Calculated properties

When As1 B1 O12 Si1 Ta2 Tl2 (P2_12_12_1, No. 19) is calculated with r2SCAN meta-GGA, the cell volume per atom is 13.4 Å3/atom.
We ran HSE06 hybrid DFT on Ca2 Ge3 O8 (R-3m, No. 166) and found that its cell volume per atom is 11.7 Å3/atom.
Experiment gives LuVO4 (I41/amd) a volume of 12.80 Å³/atom (298 K, diffraction). When zircon-type LuVO4 (I4_1/amd, No. 141) is calculated with r2SCAN meta-GGA, the cell volume per atom is 12.8 Å3/atom.
When Sb1 Te4 Y2 (R-3m, No. 166) is calculated with vdW-DF-cx, the cell volume per atom is 33.5 Å3/atom.
We ran r2SCAN+rVV10 on Ag3 Ta1 Te4 (P-43m, No. 215) and found that its cell volume per atom is 32.2 Å3/atom.
We ran r2SCAN meta-GGA on Al3 As1 S6 (P6_3, No. 173) and found that its cell volume per atom is 24.8 Å3/atom.
As measured, O2 Sn1 (P42/mnm) has a volume of 11.92 Å³/atom (diffraction). When O2 Sn1 (Pbcn, No. 60) is calculated with HSE06 hybrid DFT, the cell volume per atom is 11.9 Å3/atom.
When Na2 Nb6 O24 Ti1 Tl12 (C2/m, No. 12) is calculated with HSE06 hybrid DFT, the cell volume per atom is 21.7 Å3/atom.
When Nb13 Sc1 Zr1 (I4mm, No. 107) is calculated with r2SCAN meta-GGA, the cell volume per atom is 18.8 Å3/atom.
We ran r2SCAN meta-GGA on Mg1 N2 Ta1 (P6_3/mmc, No. 194) and found that its cell volume per atom is 10.3 Å3/atom.
When Au9 Rh1 Y5 (I4, No. 79) is calculated with r2SCAN meta-GGA, the cell volume per atom is 20.6 Å3/atom.
We ran r2SCAN meta-GGA on Al3 Cu1 Pd1 (Cmcm, No. 63) and found that its cell volume per atom is 15.3 Å3/atom.
We ran r2SCAN meta-GGA on B16 Ca1 Cr1 Dy3 Mn3 (Pm, No. 6) and found that its cell volume per atom is 9.7 Å3/atom.
We ran r2SCAN meta-GGA on Y2Mg2Zn15 (R-3m) and found that its cell volume per atom is 16.0 Å3/atom.
When Ba1 Ni9 P5 (P6_3/mmc, No. 194) is calculated with r2SCAN meta-GGA, the cell volume per atom is 13.0 Å3/atom.
We ran HSEsol on Ca1 F3 Tl1 (R3c, No. 161) and found that its cell volume per atom is 17.2 Å3/atom.
We ran r2SCAN+rVV10 on Ge1 Mg2 P2 Se1 (I-4m2, No. 119) and found that its cell volume per atom is 23.1 Å3/atom.
When Al5 Sb3 Te3 (Pmm2, No. 25) is calculated with r2SCAN+rVV10, the cell volume per atom is 30.6 Å3/atom.
When Mg4 Mn1 S1 Te4 (I-4, No. 82) is calculated with r2SCAN+rVV10, the cell volume per atom is 30.5 Å3/atom.
When Al2 Ca1 Ge2 Zn2 (P-6m2, No. 187) is calculated with r2SCAN meta-GGA, the cell volume per atom is 20.5 Å3/atom.
We ran r2SCAN meta-GGA on La3 O6 Sn1 (R-3, No. 148) and found that its cell volume per atom is 17.5 Å3/atom.
We ran r2SCAN+U on Mg1 Ni1 O7 P2 (P1, No. 1) and found that its cell volume per atom is 10.7 Å3/atom.
When Te3 Zr1 (P21/m) is measured, the volume is 28.95 Å³/atom (293 K, diffraction). When Te3 Zr1 (Cmcm, No. 63) is calculated with r2SCAN+D4, the cell volume per atom is 28.6 Å3/atom.
When ZnPo (F-43m) is measured, the volume is 31.39 Å³/atom (diffraction). When zinc-blende ZnPo is calculated with r2SCAN meta-GGA, the cell volume per atom is 31.6 Å3/atom.